Calculated properties

Q: What does vdW-DF2 give for Cd2SiO4 (Fddd)?
A: The elastic constant C33 is 231 GPa, the elastic constant C44 is 20.8 GPa and the elastic constant C66 is 36.3 GPa.

Task: estimate the PBE+D3 result for cubic Laves phase LaAl2 (Fd-3m).
Answer: elastic constant C33 149 GPa, elastic constant C44 44.7 GPa and elastic constant C66 44.7 GPa

Q: What does SCAN give for rock-salt CaO (Fm-3m)?
A: The elastic constant C33 is 237 GPa, the elastic constant C44 is 79.7 GPa and the elastic constant C66 is 79.7 GPa.
Experiment gives it a C44 of 80.32 GPa (rock salt, 298 K, sound velocities).

Q: What does r2SCAN+D4 give for Ca3Ga3TaSi2O14 (P321)?
A: The elastic constant C33 is 234 GPa, the elastic constant C44 is 35.1 GPa and the elastic constant C66 is 41.7 GPa.
When it is measured, the C33 is 225.1 GPa (impedance and pulse-echo), the C44 is 41.7 GPa (296 K, at constant electric field) and the C66 is 38.3 GPa (4.2 K, ultrasonic pulse-echo).